compound, space group, case, functional, remark, volume per atom [Å^3/atom], expt.
RbNbS₃, "Amm2, #38", -, PBEsol, -, 23, -
SrZrSi₂O₇, "C2, #5", -, PBEsol, -, 13, "SrZrSi2O7 (P21/c): volume = 13.28 Å³/atom (295 K, diffraction)"
WPt₃, "Pm3̄m, #221", -, SCAN, -, 15, -
ordered Sr₀.₅Ca₀.₅PtGa₂, "Amm2, #38", -, PBEsol, -, 20, -
HI, "Cmc2₁, #36", at p = 1 GPa, HSE06+D3, -, 27, HI (C2/c) at ambient pressure: volume = 28.91 Å³/atom (diffraction)
ScZrTi₂Bi₂, "I4mm, #107", -, TM, -, 22, -
ordered Ge₀.₅Si₀.₅C, "R3m, #160", +1% strain applied along the [0001] axis, r2SCAN, -, 12, -
TaSi₄C₃Ge₂, "Cm, #8", -, HSE12, -, 14, -
ZrCr₂Mn, "F4̄3m, #216", -, LAK, -, 14, -
PdPbF₆, "R3̄, #148", -, r2SCAN, doubtful: two programs disagree under PBEsol, 15, -
ZnCN₂, "C2/m, #12", -, PBEsol, -, 10, "ZnCN2 (I-42d): volume = 13.16 Å³/atom (293 K, diffraction)"
CuAlCl₄, "I4̄, #82", -, SOGGA, -, 24, "CuAlCl4 (Pna21): volume = 25.06 Å³/atom (293 K, diffraction)"